At the r2SCAN level, orthorhombic WP (under uniaxial strain of -0.5% in the [100] direction) shows a DOS near E_F (about ±0.2 eV) of 0.374 states/eV per atom. In the lab, S (Fddd) shows a volume of 25.78 Å³/atom (diffraction). At the LDA level, S [P3_221] (remark: doubtful: it relaxed to a cell whose proportions differ from the given one's by over 8%) shows a cell volume per atom of 21.1 Å3/atom. According to PW91, TaSi [Cmmm] has a DOS near E_F (about ±0.2 eV) of 0.414 states/eV per atom and a ⟨v_F⟩ of 8.278 10⁵ m/s. According to HSE06@PBE, an atomically thin sheet of InGaSSe (biaxial strain ε_∥ = -1.5%) (remark: doubtful) has an ionisation energy of 6.02 eV. According to PET-OMat-S (machine-learned potential), Ti3PtSi4 [Pm] (-1% uniaxial strain along [001]) has a cell volume per atom of 14.9 Å3/atom. At the PBEsol level, cubic RbPbI3 [Pm-3m] shows an electron effective mass of 0.16 m₀. Measurements on unstrained Cu2ZnSnS4 (I-4) find a volume of 20.02 Å³/atom (293 K, diffraction). At the PET-MAD-S 1.6 (machine-learned potential) level, kesterite Cu2ZnSnS4 (under uniaxial strain of -0.8% in the [001] direction) shows a cell volume per atom of 19.9 Å3/atom. According to PBE, paraelectric SnPS3 (+1.5% (001) biaxial strain, out-of-plane dimension fixed) has an average nearest-neighbour interatomic distance of 2.185 Å, a minimum distance from S to its nearest neighbors of 2.032 Å and a longest S–X distance (X = first-shell neighbor) of 2.054 Å.